Computed values

According to r²SCAN+rVV10, Ti5SiSb2 [I4/mcm, no. 140] has an average volume per atom of 17 Å^3/atom. According to r²SCAN+rVV10, Li3MgAl2 [P2_1/m, no. 11] has an average volume per atom of 17 Å^3/atom. At the r2SCAN level, a CrVO4-type InVO4(011) slab shows a γ_surf of 0.7 J/m^2. At the a hybrid's calculation of manganese's light (HSE06 ΔSCF on r²SCAN+U's structure, scaled to measurement) level, ZnSc2O4 spinel shows a Mn²⁺ emission energy of 2.471 eV. At the r2SCAN level, a Zn12Ge5SiO24(01-1) slab [P1, no. 1] shows a γ_surf of 1.1 J/m^2. According to HSE06, ordered Mg0.75Zn0.25S [P-43m, no. 215] has a theoretical bandgap energy of 4.1 eV. At the HSE06+D3 level, δ-GaSe [P63mc] shows an average volume per atom of 24 Å^3/atom. In the lab, it shows a volume of 24.41 Å³/atom (diffraction). According to PBEsol, YNi2Ga5 [Immm, no. 71] has a G of 52 GPa and a Young's modulus of 134 GPa. At the r2SCAN level, Zr27Ti26GeC54 [P-1] shows a ΔEf of -0.9 eV atom⁻¹. According to r²SCAN+rVV10, La4SiO2 [Cmcm] has an elongation of the Wulff shape of 1.05, an ECS flatness of 1.23, an area fraction of the dominant facet family in the Wulff shape of 22 %, a weighted surface energy of the Wulff shape of 0.95 J/m^2, a nanoparticle formation energy (size 5 nm) of -1.827 eV atom⁻¹ and a sphericity (Wulff construction) of 0.95. At the r²SCAN+rVV10 level, pyrochlore Hg2Ni2OF6 shows a net magnetization of 0.0 μB per atom. At the r2SCAN level, a CoAsS(110) slab [Pmn2_1, no. 31] shows an adsorption energy of intact NH3 (r²SCAN) of -1.09 eV. At the r2SCAN level, Y4ZrN5 [I4/m, no. 87] shows an elongation of the Wulff shape of 1, an ECS flatness of 1.04, an area fraction of the dominant facet family in the Wulff shape of 66 %, a weighted surface energy of the Wulff shape of 1.21 J/m^2, a nanoparticle formation energy (size 5 nm) of -1.809 eV atom⁻¹ and a sphericity (Wulff construction) of 0.81. At the HSE06 level, LaTa(PO4)2(SO4) [Cc, no. 9] shows a theoretical bandgap energy of 4.8 eV. At the the study of a defect (r²SCAN+rVV10, against HSE06's band edges) level, a nickel substitutional on copper in Cu3Ga3Te4Se2 [C2, no. 5] shows a defect formation energy at mid-gap under the most favorable growth conditions of 0.60 eV. At the r2SCAN level, NaLiZnP2O7 [P21/c] shows a net magnetization of 0.0 μB per atom. According to r2SCAN, CuCd2InS4 [Pmn2_1, no. 31] has a net magnetization of 0.0 μB per atom. According to r²SCAN+rVV10, Ca6Mg2Cd [P4_2/mnm, no. 136] has a bulk elastic modulus of 24 GPa. At the r2SCAN level, Fe4Ir [R-3m, no. 166] shows a net magnetization of 2.4 μB per atom. According to r2SCAN, RuSi15C16 [Cm] has an average volume per atom of 10 Å^3/atom. At the r2SCAN level, an ordered ZnSe0.25S0.75(11-20) slab [R3m, no. 160] shows an adsorption energy of intact H2 (r²SCAN) of -0.06 eV. According to r2SCAN, La2(SO4)3 [R-3c, no. 167] has a volumetric mass density of 2.82 g/cm3, an energy above the lowest-energy combination of other phases of 42 meV atom⁻¹ and an E_coh of 5.29 eV atom⁻¹. Measurements on La2(SO4)3 (orthorhombic) find a density of 3.6 g/cm³. At the r²SCAN with independent particles and G0W0's gap, where absorption reaches 1 per μm level, orthorhombic perovskite CaTiO3 (gap: G0W0, wavelength: 589, thickness: 500) shows a photon energy at α = 1 × 10⁴ cm⁻¹ of 4.29 eV. At the r²SCAN+rVV10 level, an orthorhombic PtSi(111) slab [Pnma, no. 62] shows a vacuum work function of 5.2 eV. In the lab, PtSi (Pnma) shows a work function of 5.4 eV (300 K). At the HSE06+D3 level, Sc2TeSe2 [Fddd, no. 70] shows an average volume per atom of 25 Å^3/atom. At the PBEsol level, Sc5N4 [C2/m, no. 12] shows a volumetric mass density of 4.14 g/cm3, an energy above the lowest-energy combination of other phases of 8 meV atom⁻¹ and a N(EF) of 0.27 per eV per atom. At the r2SCAN level, MgAl2Si2 [P-3m1] shows an average volume per atom of 19 Å^3/atom. According to r2SCAN, NpNbO4 [C2/c, no. 15] has an elongation of the Wulff shape of 1.07, an ECS flatness of 1.267, an area fraction of the dominant facet family in the Wulff shape of 25 %, a weighted surface energy of the Wulff shape of 0.97 J/m^2, a nanoparticle formation energy (size 5 nm) of -3.171 eV atom⁻¹ and a sphericity (Wulff construction) of 0.93. At the DD-r²SCANH with spin-orbit coupling level, NaAlSe2 [I4/mcm, no. 140] shows a difference between the lowest direct and fundamental band gaps (E_dir − Eg) in DD-r2SCANH of 0.16 eV. At the r²SCAN+rVV10 level, MnPdF6 [R-3] shows a ΔEf of -2.2 eV atom⁻¹. According to r2SCAN, Fe2Pd5 [C2/c, no. 15] has an average energy of a set of vacancies of 1.22 eV. According to r²SCAN+D4, Bi4SiSe7 [P-3m1, no. 164] has a ΔEf of -0.3 eV atom⁻¹.